Calculated properties

Mg₅CuO₆ (No. 65), at 5 gigapascals | DFT-PBEsol | density of states within about 0.4 eV of the Fermi level: 0.161 states/eV per atom | spin polarisation near the Fermi level: -16.07 % | largest spin moment on one atom: 0.306 μB
monoclinic LiYO2 (P21/c), -1.2% uniaxial strain along [010] | DFT-PBEsol | volume: 12.7 Å³/atom; vs measured: unstrained LiYO2 (P21/c): volume 12.87 Å³/atom (diffraction)